{"compound": "orthorhombic intermetallic TaVPt6", "space_group": "Pmm2", "method": "r2SCAN meta-GGA", "DOS within ~0.4 eV of E_F [states/eV per atom]": 0.678, "E_mix (ref. VPt3 and TaPt3, both Pmmn) [meV per atom]": 4.755}
{"compound": "monoclinic RbMgMnCl6 (rubidium magnesium manganese chloride)", "space_group": "C2", "method": "HSE06 hybrid DFT", "formation energy per atom [eV atom⁻¹]": -1.69}
{"compound": "orthorhombic Cu3PS4", "space_group": "Pmn21", "method": "r2SCAN meta-GGA", "cell parameter a [Å]": 7.216, "b-axis length [Å]": 6.287, "c lattice constant [Å]": 6.036, "experiment": "a = 7.289, b = 6.334, c = 6.083 Å (single crystal, 296 K, single-crystal XRD, on the paper's own axes)"}
{"compound": "(010)-oriented orthorhombic intermetallic FeNi5 surface", "space_group": "Cmmm", "system": "5.2 Å slab", "method": "r2SCAN meta-GGA", "remark": "doubtful", "DOS within ~0.2 eV of E_F [states/eV per atom]": 0.865, "spin polarisation near the Fermi level [%]": -71.46}
{"compound": "rhombohedral Hg4SrZn3O8 (mercury strontium zinc oxide)", "space_group": "R-3m", "method": "GGA-PBEsol", "remark": "doubtful", "ε_s": 12.0}
{"compound": "Ti2BN", "space_group": "Cmcm", "system": "(001) surface, 7.5 Å film", "method": "HISS", "remark": "doubtful: it includes the strain energy of another functional's geometry", "E_surf [J/m2]": 3.17}
{"compound": "Ag2Al2STe3", "space_group": "C2", "method": "GGA-PBEsol", "remark": "doubtful", "ε_s": 10.6}
{"compound": "(11-20)-oriented hexagonal intermetallic IrCo surface", "space_group": "P-6m2", "system": "5.3 Å slab", "method": "GGA-PBEsol", "vacuum work function [eV]": 5.01}